Computed values

LAK gives SrW2Si2C [P4/mmm] a volume per atom of 16.8 Å³/atom.
r2SCAN+rVV10+SOC gives SnSiTe3 [#162] a volume per atom of 31.5 Å³/atom.
GGA-PBEsol gives La2HfZrN2O4 [#5] a volume per atom of 13.8 Å³/atom.
When unstrained Ga2O3 (C2/m) is measured, the volume is 10.44 Å³/atom (273 K, diffraction). GGA-PBEsol gives β-Ga2O3 [C2/m] (-1.2% biaxial strain in the (100) plane) a volume per atom of 10.5 Å³/atom.
Experimentally, unstrained Ba3Lu4O9 (R3) has a volume of 16.24 Å³/atom (diffraction). r²SCAN gives Ba3Lu4O9 [#146] (+1.5% uniaxial strain along [1-100]) a volume per atom of 16.3 Å³/atom.
r²SCAN predicts that In3P2As [#156] has a volume per atom of 26.6 Å³/atom.
PET-OMat-S+D3(BJ) (machine-learned potential) predicts that GeBiTe3 [R-3] (+3% uniaxial strain along [1-100]) has a volume per atom of 32.4 Å³/atom.
HSE predicts that hexagonal Laves phase Be2V has a volume per atom of 9.5 Å³/atom.
GGA-PBEsol gives Pt4AlGa3Ge4 [#215] a volume per atom of 17.5 Å³/atom.
GGA-PBEsol gives Mg2RuGa3 [R-3m] (-2% biaxial strain in the (0001) plane) a volume per atom of 15.8 Å³/atom.
r²SCAN gives Bi3InO [#221] a volume per atom of 25.2 Å³/atom.
GGA-PBEsol gives SrMg2Ag4 [#139] a volume per atom of 20.6 Å³/atom.
GGA-PBEsol predicts that Sn3Ge5 [#25] has a volume per atom of 27.1 Å³/atom.
r2SCAN+D3(BJ)-ATM gives In3GaP4 [#25] a volume per atom of 24.0 Å³/atom.
HSE gives ScAgPdIn [#216] a volume per atom of 18.4 Å³/atom.
r²SCAN gives Cs4Ca2Te3S [#8] a volume per atom of 47.4 Å³/atom.
MS2 gives Mg2LaAg [#216] a volume per atom of 24.1 Å³/atom.
r2SCAN+rVV10 predicts that W2STe3 [P-3m1] has a volume per atom of 23.6 Å³/atom.
GGA-PBEsol gives CsKAg2ZrS4 [#3] (-1.2% biaxial strain in the (010) plane) a volume per atom of 26.4 Å³/atom.
GGA-PBEsol predicts that ZrNbGe2O8 [#71] (at 5 GPa) has a volume per atom of 10.6 Å³/atom.
PET-OMat-S (machine-learned potential) predicts that BeZn3Se3Te [R3m] has a volume per atom of 23.5 Å³/atom.
GGA-PBEsol predicts that BaZn [#221] has a volume per atom of 31.8 Å³/atom.
r2SCAN+rVV10+SOC predicts that WMo2Se2Te4 [#156] (-2% biaxial strain in the (0001) plane) has a volume per atom of 23.9 Å³/atom.
r²SCAN predicts that Mg2LuNbO6 [#146] has a volume per atom of 11.4 Å³/atom.
HSE predicts that Zn3In3AsP2Te3 [Cm] has a volume per atom of 27.8 Å³/atom.
Experiment gives WSe2 (P63/mmc) a volume of 20.15 Å³/atom (diffraction). BEEF-vdW gives 2H-tungsten diselenide a volume per atom of 22.5 Å³/atom.
GGA-PBEsol gives PtNi4 [I4/m] (-3% uniaxial strain along [110]) a volume per atom of 11.3 Å³/atom.
r²SCAN gives SiGe [#156] a volume per atom of 21.3 Å³/atom.
HSE03 predicts that SrCuSn [P63/mmc] has a volume per atom of 27.7 Å³/atom.
As measured, TiO2 (Pnma) at ambient pressure has a volume of 11.43 Å³/atom (diffraction). r²SCAN gives ramsdellite-type titanium dioxide (at 5 GPa) a volume per atom of 10.7 Å³/atom.
SevenNet-l3i5 (machine-learned potential) predicts that LaNi2Mg [#166] has a volume per atom of 19.6 Å³/atom.
In experiments on CdCN2 (R-3m), the volume is 13.10 Å³/atom (diffraction). PET-OMat-S (machine-learned potential) gives CdCN2 (cadmium cyanamide) [#119] a volume per atom of 17.4 Å³/atom.